At the DFT-HSE06 level, the (100) face of NaBeP in P4/nmm, no. 129 (7.5 Å slab) shows a theoretical smallest direct gap of 1.841 eV.

According to DFT (LDA), the (101) face of paratellurite (TeO2) (12.2 Å slab) has a theoretical smallest direct gap of 2.575 eV. As measured, bulk TeO2 (alpha-TeO2 (paratellurite), P41212) has a smallest direct gap of 3.79 eV (powder, diffuse reflectance spectroscopy).

At the MS2 level, a sheet of SnBr2 in P-3m1 (2 layers) shows a theoretical smallest direct gap of 2.521 eV. Experimentally, bulk SnBr2 (Pnma) has a band gap of 3.4 eV.

According to optPBE-vdW, the (001) surface of RbMnO4 in Pnma (7.6 Å film) has a theoretical smallest direct gap of 2.353 eV.

According to HSE12, the (100) surface of KNa2P in Pmmn (14.7 Å film) has a theoretical smallest direct gap of 1.019 eV.

At the HSE06+D3 level, a sheet of C3NH5Br in P-1 (1 layer) shows a theoretical smallest direct gap of 5.016 eV.

At the DFT-HSE06 level, CaZnAs in C2/m shows a theoretical smallest direct gap of 1.220 eV and a hole mass (harmonic mean over directions) of 0.585 m_e.

At the DFT-HSE06 level, K2LiGaAs2 in Cmce shows a theoretical smallest direct gap of 1.531 eV.

At the DFT-r2SCAN level, the (110) face of ordered PbSn2S1.5Se1.5 in P2/m, no. 10 (10.8 Å slab) shows a theoretical smallest direct gap of 0.509 eV.

According to rSCAN, a two-dimensional crystal of YFBr2 in P6_3/mmc, no. 194 (N = 3 layers) has a theoretical smallest direct gap of 4.416 eV.

According to TASK, a two-dimensional crystal of PoSbBr in P3m1, no. 156 (1L) has a theoretical smallest direct gap of 2.250 eV.

According to DFT-HSE06, the (10-10) face of In3SbTe2 in P-3m1, no. 164 (7.5 Å slab) has a theoretical smallest direct gap of 0.632 eV.

At the DFT-HSE06 level, the (010) face of SrN6 in Fddd, no. 70 (11.5 Å slab) shows a theoretical smallest direct gap of 4.937 eV.

According to DFT-PBEsol, the (010) surface of YWN3 in Pmc21 (5.9 Å film) has a theoretical smallest direct gap of 2.088 eV.

According to DFT-HSE06, the (010) surface of TlTaSe3 in Pnma (3.6 Å film) has a theoretical smallest direct gap of 1.747 eV.

At the HISS+SOC level, the (100) surface of ScAgSe2 in P212121 (9.9 Å film) shows a theoretical smallest direct gap of 2.235 eV.

According to vdW-DF-cx, the (010) surface of In2Ga3As2Sb3 in Imm2 (8.6 Å film) has a theoretical smallest direct gap of 0.453 eV.

At the DFT-r2SCAN level, the (100) face of InAl2As3 in Cmc2_1, no. 36 (12.3 Å slab) shows a theoretical smallest direct gap of 2.093 eV.

According to optPBE-vdW, ordered Cd0.8Zn0.2Se0.2Te0.8 in I-4m2, no. 119 has a theoretical smallest direct gap of 0.549 eV.

According to DFT-r2SCAN, the (11-20) face of RbBiF6 in R-3, no. 148 (11.7 Å slab) has a theoretical smallest direct gap of 3.908 eV.

According to DFT-PBEsol, the (11-20) face of SrBeAsH in P3m1, no. 156 (7.9 Å slab) has a theoretical smallest direct gap of 1.529 eV.

At the TASK level, the (001) face of ordered In0.5Al0.5Se in C2/c, no. 15 (9.8 Å slab) shows a theoretical smallest direct gap of 2.568 eV.

At the r²SCAN+rVV10 level, the (110) surface of SrGeF6 in Fm-3m (8.9 Å film) shows a theoretical smallest direct gap of 5.522 eV.

At the HSE12s level, the (001) face of Sr3SiO in Pnma, no. 62 (7.0 Å slab) shows a theoretical smallest direct gap of 0.353 eV. Experiment gives bulk Sr3SiO (Pnma) a band gap of 0.84 eV (powder, diffuse reflectance).

At the HSE12 level, a (10-11)-cut slab of Rb2HfCl6 (~12 Å thick ({111} of the parent cubic lattice), outermost Rb replaced by K) (remark: doubtful: the cells may differ in a second way, such as a distortion that only some of them made, so their differences needn't come from the stated change) shows a theoretical smallest direct gap of 6.127 eV.

According to DFT-r2SCAN, a (001)-cut slab of IrBiO4 (approximately 7 Å thick, indexed in the ordered unit cell, with As on the outermost Bi sites) (remark: doubtful: the gap is so narrow that the bands may be crossed or inverted) has a theoretical smallest direct gap of 0.055 eV.

According to DFT-HSE06, the (11-20) face of ordered Cd0.2Zn0.8S0.4Te0.6 in R3m, no. 160 (8.3 Å slab) has a theoretical smallest direct gap of 2.575 eV.

According to DFT-HSE06, the (100) face of ordered In0.4Al0.6P in C2, no. 5 (4.4 Å slab) has a theoretical smallest direct gap of 1.408 eV.

According to DFT-HSE06, a (111)-cut slab of Cs2ThI6 (ca. 14 Å thick, in the ordered crystal's own setting) has a theoretical smallest direct gap of 4.024 eV.

At the DFT-HSE06 level, the (100) face of KLiCrO4 in I-4, no. 82 (5.5 Å slab) shows a theoretical smallest direct gap of 4.779 eV.

According to DFT-HSE06, the (100) face of ordered PbS0.75Se0.25 in Pmmn, no. 59 (8.4 Å slab) has a theoretical smallest direct gap of 1.967 eV.

At the DFT-HSE06 level, the (010) face of Rb2AgTaS4 in Fddd, no. 70 (13.5 Å slab) shows a theoretical smallest direct gap of 3.001 eV.